r²SCAN gives the (21-30) surface plane of hexagonal ZnNi₆Sb in #187 a surface energy γ of 1.68 J/m^2.
Measurements on Ca2Sb2O7 (Imma) find a bulk modulus of 154.6 GPa (295 K, high-pressure X-ray diffraction to 9.23 GPa). r²SCAN predicts that weberite-type Ca₂Sb₂O₇ has a bulk modulus B0 of 156 GPa.
TASK gives tetragonal Al₃CuP₂Se₂ in #115 a calculated Eg,dir^TASK − Eg,fund^TASK of 0.00 eV.
r2SCAN+rVV10 gives monoclinic TaTiCaNaO₆ in #7 a V/N of 11.3 Å³ per atom.
Boltzmann equation in r2SCAN+U predicts that orthorhombic CuBaO₂ in #63 has a wave-like tunneling fraction of the lattice thermal conductivity at 300 K from the Boltzmann transport equation with r2SCAN+U of 3.37 % and an average frequency-normalised phonon broadening at 300 K from r2SCAN+U Boltzmann transport calculations of 2.46 %.
r2SCAN+rVV10 gives Ag2Al2Te3Se in C2 a net spin moment of 0.00 μB/atom.
r²SCAN predicts that PuPdSi3 in I4mm has a V/N of 17.4 Å³ per atom.
r2SCAN+rVV10 gives hexagonal Ni₂La₂Te in #187 a bulk modulus B0 of 73 GPa.
r2SCAN+rVV10 gives Pb6Te5 in C2/m (no spin) a density ρ of 8.16 g/cm3, an atomization energy per atom of 3.15 eV/atom and a density of states at the Fermi level of 0.133 per eV per atom.
r2SCAN, of the electrons alone, at long wavelengths gives cubic NbAgO₃ in #221 an optical birefringence of 0.000 and a refraction index of 2.598.
HSE gives chalcopyrite CdSiAs₂ an a-axis lattice thermal conductivity at 300 K (BTE, HSE06) of 8.71 W/m·K, a κ_lat along the b axis at 300 K from the phonon Boltzmann equation in HSE06 of 8.71 W/m·K, a c-axis κl at T = 300 K obtained by solving the BTE at the HSE06 level of 7.93 W/m·K, a thermal-conductivity-weighted median phonon mean free path at 300 K from HSE06 BTE calculations of 270.7 nm, an isotopically pure mean κL at 300 K (HSE06, BTE) of 8.57 W/m·K and a HSE06 four-phonon scattering fraction for heat-carrying modes at 300 K of 13.1 %.
r2SCAN+rVV10 predicts that perovskite GaSmO₃ has a V/N of 11.3 Å³ per atom.
r2SCAN+rVV10 predicts that Ba4SiAs4 in P-43n has a r2SCAN phonon thermal conductivity in the a direction at 300 K from Boltzmann transport theory of 1.44 W/m·K, a phonon thermal conductivity along b at 300 K from r²SCAN Boltzmann transport calculations of 1.44 W/m·K, a c-axis phonon thermal conductivity κph at T = 300 K (Boltzmann transport equation, r²SCAN meta-GGA) of 1.44 W/m·K, a phonon mean free path at which the normalized cumulative κL reaches 0.5 (BTE with r2SCAN, T = 300 K) of 71.0 nm, an isotopically pure average lattice thermal conductivity at 300 K (r2SCAN, BTE) of 1.45 W/m·K and a r2SCAN BTE 4ph share of heat-carrying phonon scattering at T = 300 K of 2.9 %.
r²SCAN predicts that cubic Zn₃Nb₃N in #227 has a ΔEf of -0.61 eV/atom.
r²SCAN predicts that tetragonal TiZr₂O₆ in #136 has a r2SCAN phonon thermal conductivity in the a direction at 300 K from Boltzmann transport theory of 4.41 W/m·K, a phonon thermal conductivity along b at 300 K from r²SCAN Boltzmann transport calculations of 4.41 W/m·K, a c-axis phonon thermal conductivity κph at T = 300 K (Boltzmann transport equation, r²SCAN meta-GGA) of 5.13 W/m·K, a phonon mean free path at which the normalized cumulative κL reaches 0.5 (BTE with r2SCAN, T = 300 K) of 5.7 nm, an isotopically pure average lattice thermal conductivity at 300 K (r2SCAN, BTE) of 4.71 W/m·K and a r2SCAN BTE 4ph share of heat-carrying phonon scattering at T = 300 K of 16.5 %.
r2SCAN+rVV10 gives the (11-24) surface plane of hexagonal Ca₃SbBO₃ in #194 a surface energy γ of 1.08 J/m^2.